formula & space group & case & method & remark & result & expt. \\
\hline
Ta4Nb3 & P6/mmm & - & HSE06 & - & density of states within about 0.2 eV of the Fermi energy 0.653 states/eV per atom; G$_{Hill}$ 54.17 GPa; Hill-averaged Young's modulus 148.9 GPa; C11 269.1 GPa; C12 165.9 GPa; C13 145.2 GPa & - \\
tetragonal Au$_9$Hf$_2$Mn & #123 & with the lattice vectors of Nb$_2$MnAu$_9$ & PBEsol & - & avg. NN distance r$_{NN}$ 2.863 Å; mean distance d$_{avg}$ of the 12 nearest atoms from the Hf site 2.907 Å & - \\
wurtzite zinc telluride & - & (11$\bar{2}$0)-plane biaxial strain: +3%, cell clamped out of plane & PBEsol+D3 & - & electron effective mass m* 0.08 m₀ & unstrained ZnTe (cubic, F-43m): electron mass 0.122 m_e \\
tetragonal Pt$_4$W & #87 & (110) in-plane biaxial strain of -1.2% & EAM (force field) & - & strain energy per atom 2.472 meV atom⁻¹; average of the two in-plane principal stresses (tension taken as positive) -2.118 GPa & - \\
tetragonal BiCoO$_6$Sr$_2$ & #87 & - & r2SCAN & - & magnetic moment 0.40 μB per atom & - \\
triclinic C$_5$H$_{10}$N$_2$O$_7$P$_2$ & #2 & - & r2SCAN+D4 & - & volume per atom 8.9 Å³ per atom & volume 9.14 Å³/atom (298 K, diffraction) \\
monoclinic AgAsLi$_2$S$_3$Se & #8 & - & HSE06 & - & calculated smallest direct gap 2.787 eV & - \\
rhombohedral Hf$_7$Ni$_6$ & #166 & - & SevenNet-l3i5 (machine-learned potential) & - & bulk modulus K 131 GPa & - \\
In4NPBi2 & P3m1 & at 8 GPa & r2SCAN & - & calculated band gap 0.00 eV & - \\
diamond (carbon) & - & - & PET-OMat-S (machine-learned potential) & - & G$_{Hill}$ 493.2 GPa; Hill-averaged Young's modulus 1066 GPa; C11 1000 GPa; C12 136.3 GPa; C44 538.9 GPa; Poisson's ratio (Voigt–Reuss–Hill average) 0.081 & shear modulus 530.6 GPa (diamond, 300 K), Young's modulus 1100 GPa (diamond), C11 1040 GPa (diamond, single crystal, 298 K), C12 124.5 GPa (diamond, 300 K), C44 577 GPa (cubic, single crystal), Poisson's ratio 0.07 (diamond, CVD) \\
trigonal F$_6$HfLiRb & #149 & - & PBEsol & - & E$_{form}$ -3.48 eV/atom & - \\
tetragonal Ag$_2$NbO$_4$Tl & #121 & - & SCAN & doubtful: it relaxed to a cell whose proportions differ from the given one's by over 8% & calculated band gap 2.02 eV & - \\
monoclinic C$_4$O$_2$Te$_4$ & #14 & - & rVV10 & - & E$_{form}$ 0.17 eV/atom & - \\
Cd2SeTe & P4/nmm & +3% uniaxial strain along [100] & LDA & - & calculated band gap 0.00 eV & - \\
orthorhombic Cu$_2$La$_2$O$_5$ & #55 & (100) in-plane biaxial strain of -0.8% & r2SCAN & - & density of states within about 0.4 eV of the Fermi energy 0.239 states/eV per atom; strain energy per atom 1.024 meV atom⁻¹; average of the two in-plane principal stresses (tension taken as positive) -1.589 GPa & - \\
Lu3ScSb4 & Pm-3m & +3% uniaxial strain along [111] & PBEsol & - & volume per atom 26.6 Å³ per atom & - \\